We ran MS2 on rhombohedral FeLaSr2O6 (R-3, #148) and found that its net magnetic moment is 0.3 μB/atom.
We ran PBE on tetragonal SrMnAsBi (I4/mmm, #139) and found that its net magnetic moment is 0.0 μB/atom.
When monoclinic PtVS4 (C2/m, #12) is calculated with optB88-vdW, the net magnetic moment is 0.2 μB/atom.
When monoclinic NiCo3 (P2/m, #10) is calculated with WC, the net magnetic moment is 1.4 μB/atom.
When a 2D form of vanadium disulfide (VS2) (uniaxial strain of -1.5% in the sheet plane, transverse to the shortest primitive vector) is calculated with RPBE, the net magnetic moment is 0.3 μB/atom.
When Fe2CoPt (R3m) is calculated with WC, the net magnetic moment is 1.9 μB/atom.
When triclinic WV3O8 (P1, #1) is calculated with HSE03, the net magnetic moment is 0.4 μB/atom.
We ran LDA on trigonal NiCo2V3Si3 (P3m1, #156) (under uniaxial strain of +1.6% in the [1-100] direction) and found that its net magnetic moment is 0.0 μB/atom.
We ran PBEsol on Cu2FeSnS4 (I-42m) and found that its net magnetic moment is 0.5 μB/atom.
When tetragonal FeVN2 (P-4m2, #115) (under uniaxial strain of -2% in the [100] direction) is calculated with PBEsol, the net magnetic moment is 0.1 μB/atom.
We ran PBEsol on Co4InBi (P-6m2) and found that its net magnetic moment is 0.6 μB/atom.
When orthorhombic Al4NiO7 (Cmcm, #63) is calculated with r2SCAN, the net magnetic moment is 0.2 μB/atom.
When trigonal nickel dibromide (NiBr2) (P-3m1, #164) (starting from the octahedral 1T polytype) is calculated with LDA (VWN), the net magnetic moment is 0.7 μB/atom.
When hexagonal Sn2Mn3Zr3 (P-6m2, #187) (lattice fixed to that of Ti3Mn3Sn2) is calculated with PBEsol, the net magnetic moment is 0.8 μB/atom.
When orthorhombic VMnCsF6 (Imma, #74) is calculated with PBE+U, the net magnetic moment is 0.0 μB/atom.
When awaruite (FeNi3) is calculated with r2SCAN, the net magnetic moment is 1.3 μB/atom. In experiments on it, the saturation moment per atom is 1.2 μB (Cu3Au type, 0 K, ordered state).
We ran rev-vdW-DF2 on tetragonal TiMnPbO4 (I4mm, #107) and found that its net magnetic moment is 0.4 μB/atom.
When cubic ZnMnBe4 (F-43m, #216) is calculated with PBEsol, the net magnetic moment is 0.4 μB/atom.
When cubic perovskite BaRuO3 (Pm-3m) (+2% uniaxial strain along [111], other dimensions held) is calculated with PBE (remark: doubtful), the net magnetic moment is 0.4 μB/atom. Experiment gives unstrained BaRuO3 (3C cubic perovskite, Pm-3m) a saturation moment per atom of 0.16 μB.
When grattarolaite (Fe3PO7) (-2.25% biaxial strain in (0001), no Poisson relaxation) is calculated with PBEsol (remark: not the ground state), the net magnetic moment is 1.4 μB/atom.
When orthorhombic AlVPbO4 (Cmce, #64) is calculated with PBE+U, the net magnetic moment is 0.0 μB/atom.
We ran revPBE on L10 FePd (P4/mmm, #123) (magnetic ordering: ferromagnetic) and found that its net magnetic moment is 1.6 μB/atom. Experimentally, Fe0.5Pd0.5 (alloy, Fm-3m) has a saturation moment per atom of 1.586 μB.
We ran LDA on monoclinic Cu2Cs2Cl3Br3 (Cm, #8) (uniaxial ε_[010] = +1.6%, ε⊥ = 0) and found that its net magnetic moment is 0.0 μB/atom.
We ran PBE on cubic iron monoaluminide (FeAl) (Pm-3m, #221) (ε_biax = -1% in the (110) plane) and found that its net magnetic moment is 0.3 μB/atom.